{"formula": "FeSN", "sg": "Pmn2₁, #31", "xc": "MACE-MPA-0 (machine-learned potential)", "G_VRH [GPa]": 75.69, "Hill Young's modulus E_H [GPa]": 194.5, "maximum zone-centre vibrational frequency of the computational cell [cm^-1]": 532.5, "VRH Poisson's ratio": 0.285, "longitudinal wave speed c_L in a polycrystal [km/s]": 6.761, "shear sound speed (polycrystalline) [km/s]": 3.708}
{"formula": "SiTe (silicon monotelluride)", "sg": "P3̄m1, #164", "case": "I on the Te site (ITe) (site 3 of 3), substitution level 1/24", "xc": "rVV10", "energy of substitution [eV]": 0.08}
{"formula": "Mo₃S₅Se", "sg": "P3m1, #156", "case": "neutral antisite Se on the S sublattice (SeS) (site 1 of 5), 36-atom cell, chemical potentials of the pure elements", "xc": "rVV10", "formation enthalpy [eV]": 0.55}
{"formula": "BaBePH", "sg": "P3m1, #156", "xc": "PBEsol+D3(BJ)", "hole eff. mass (directional harmonic avg.) [m_e]": 1.753}
{"formula": "ordered Cd₀.₅Zn₀.₅Se", "sg": "Pmn2₁, #31", "case": "(1 0 0) facet, slab thickness = 6.2 Å", "xc": "HSE", "surface energy per unit area [J/m²]": 0.30}
{"formula": "intermetallic CoCu₆Al", "sg": "Pmmm, #47", "xc": "HSEsol", "electronic DOS in a window of about ±0.4 eV centered on the Fermi energy [states/eV per atom]": 0.261, "maximum site-projected spin moment [Bohr magnetons]": 2.021}
{"formula": "intermetallic FeIr₄Rh₃", "sg": "C2/m, #12", "xc": "GGA-PBEsol", "net magnetization [Bohr magnetons per atom]": 0.35}
{"formula": "intermetallic FeCu₈", "sg": "I4/mmm, #139", "case": "(0 0 1) facet, slab thickness = 5.3 Å", "xc": "HSE", "remark": "not the ground state", "calculated energy gap [eV]": 0.00}
{"formula": "intermetallic Au₂Al", "sg": "Pnma, #62", "case": "(1 0 0) facet, slab thickness = 13.6 Å", "xc": "r²SCAN", "remark": "doubtful: it includes the strain energy of another functional's geometry", "surface energy per unit area [J/m²]": 1.18}
{"formula": "lithium calcium arsenide LiCaAs", "case": "slab model of the (001) surface, approx. thickness 8 Å, Ba instead of the outermost Ca", "xc": "LDA", "E_vac − E_CBM [eV]": 1.50}
{"formula": "Pd4Ni", "case": "(001) film, about 9 Å thick ({100} on the underlying cubic axes), with Li for the outermost Pd", "xc": "PBEsol+SOC", "work function [eV]": 2.98}
{"formula": "HgWO₄ (mercuric tungstate)", "sg": "C2/c, #15", "experiment": "a = 11.361, b = 6.013, c = 5.148 Å (neutron powder diffraction, on the paper's own axes)", "xc": "r²SCAN", "a-axis length [Å]": 11.38, "b [Å]": 6.070, "c-axis lattice parameter [Å]": 5.146}
{"formula": "intermetallic Au₂Ag₇", "sg": "P6̄2m, #189", "case": "(101̄0) facet, slab thickness = 13.7 Å", "xc": "r²SCAN", "electronic DOS in a window of about ±0.2 eV centered on the Fermi energy [states/eV per atom]": 0.259}
{"formula": "NiZn5", "sg": "Amm2", "xc": "HSEsol+SOC", "calculated energy gap [eV]": 0.00}
{"formula": "ordered In₀.₁₂₅Al₀.₈₇₅As", "sg": "Pmm2, #25", "case": "neutral antisite As on the Al sublattice (AsAl) (site 3 of 5), 32-atom cell, chemical potentials of the pure elements", "xc": "HSE", "remark": "doubtful: it includes the strain energy of another functional's geometry", "formation enthalpy [eV]": 2.70}
{"formula": "manganese silicide Mn₅Si₃", "sg": "P6₃/mcm, #193", "case": "Sn on the Si site (SnSi), substitution level 1/12", "xc": "r²SCAN", "electronic DOS in a window of about ±0.4 eV centered on the Fermi energy [states/eV per atom]": 0.422, "near-E_F spin polarization [%]": -22.05, "total spin magnetic moment of the cell [Bohr magnetons]": 57.23, "maximum site-projected spin moment [Bohr magnetons]": 3.477}
{"formula": "intermetallic AuCuZn₂", "sg": "Pmmn, #59", "case": "(1 0 0) facet, slab thickness = 6.6 Å", "xc": "HSE", "remark": "doubtful", "electronic DOS in a window of about ±0.2 eV centered on the Fermi energy [states/eV per atom]": 0.296}
{"formula": "intermetallic ZrPd₃", "sg": "I4/mmm, #139", "case": "(1 0 0) facet, slab thickness = 7.9 Å", "xc": "r²SCAN", "⟨d_NN⟩ [Å]": 2.743, "film thickness t from the outermost nuclear positions [Å]": 5.963, "minimum atomic pair distance r_min [Å]": 2.718}
{"formula": "AgBi2S3Cl", "sg": "P21/m", "case": "(010) surface, 4.0 Å film", "xc": "LDA", "remark": "doubtful: it includes the strain energy of another functional's geometry", "surface energy per unit area [J/m²]": 0.52}
{"formula": "Sr3Zr2RuO9", "sg": "P4/mmm", "case": "neutral Ru interstitial, 30-atom cell", "xc": "r²SCAN", "electronic DOS in a window of about ±0.4 eV centered on the Fermi energy [states/eV per atom]": 0.220, "near-E_F spin polarization [%]": -86.50, "total spin magnetic moment of the cell [Bohr magnetons]": 4.08, "maximum site-projected spin moment [Bohr magnetons]": 1.079}
{"formula": "nickel gallium germanide Ni₄Ga₃Ge", "sg": "R3, #146", "case": "neutral N interstitial (Nᵢ), 32-atom supercell", "xc": "HSE", "electronic DOS in a window of about ±0.4 eV centered on the Fermi energy [states/eV per atom]": 0.225}
{"formula": "intermetallic Mg₁₄CrGa", "sg": "P6̄m2, #187", "case": "neutral Mg vacancy (VMg) (next to 12 Mg), 32-atom supercell", "xc": "GGA-PBEsol", "electronic DOS in a window of about ±0.4 eV centered on the Fermi energy [states/eV per atom]": 0.428, "near-E_F spin polarization [%]": -7.72, "total spin magnetic moment of the cell [Bohr magnetons]": 7.98, "maximum site-projected spin moment [Bohr magnetons]": 3.921}
{"formula": "CoPt", "sg": "P4/nmm", "experiment": "CoPt (P4/mmm): net moment = 1.2 μB/atom", "xc": "HLE17", "net magnetization [Bohr magnetons per atom]": 1.10}
{"formula": "ordered ZnS₀.₄Te₀.₆", "sg": "I4̄m2, #119", "case": "(1 0 0) facet, slab thickness = 6.2 Å", "xc": "HSE", "remark": "doubtful: the cells may differ in a second way, such as a distortion that only some of them made, so their differences needn't come from the stated change", "surface energy per unit area [J/m²]": 0.33}
{"formula": "ScSbSeTe₂", "sg": "C2/m, #12", "xc": "HISS+SOC", "CBM effective mass [m_e]": 0.57}
{"formula": "barium tin sulfide Ba₂Sn₃S₈", "sg": "C2/m, #12", "case": "As on the S site (AsS) (site 2 of 3), substitution level 1/16", "xc": "GGA-PBEsol", "total spin magnetic moment of the cell [Bohr magnetons]": 1, "maximum site-projected spin moment [Bohr magnetons]": 0.472}
{"formula": "VRhNiZn", "sg": "P4mm", "case": "(110) surface, 7.7 Å film", "xc": "HSE", "calculated energy gap [eV]": 0.00}
{"formula": "intermetallic HfFeIrGa", "sg": "F4̄3m, #216", "case": "(1 1 0) facet, slab thickness = 8.7 Å", "xc": "r²SCAN", "surface energy per unit area [J/m²]": 1.93}
{"formula": "intermetallic Hf₃MoFe₈", "sg": "Cm, #8", "case": "neutral Hf vacancy (VHf) (next to 12 Fe, 1 Hf and 3 Mo), 36-atom supercell", "xc": "BEEF-vdW", "remark": "doubtful", "electronic DOS in a window of about ±0.4 eV centered on the Fermi energy [states/eV per atom]": 1.005, "near-E_F spin polarization [%]": -4.48, "total spin magnetic moment of the cell [Bohr magnetons]": 35.11, "maximum site-projected spin moment [Bohr magnetons]": 1.785}
{"formula": "intermetallic Mg₃Ir₂PtIn₃", "sg": "P6̄2m, #189", "case": "(101̄0) facet, slab thickness = 13.2 Å", "xc": "r²SCAN", "calculated energy gap [eV]": 0.00}
{"formula": "magnesium zinc silicide Mg₂ZnSi", "sg": "Amm2, #38", "case": "(0 1 0) facet, slab thickness = 11.7 Å", "xc": "HISS", "work function [eV]": 4.01}
{"formula": "In₇PAs₄Sb₂", "sg": "R3m, #160", "case": "neutral In vacancy (VIn) (site 7 of 7), 42-atom supercell", "xc": "LDA", "remark": "doubtful: the moment doesn't fit the electron count, so bands are partly filled on this k-mesh", "total spin magnetic moment of the cell [Bohr magnetons]": 1.375, "maximum site-projected spin moment [Bohr magnetons]": 0.535}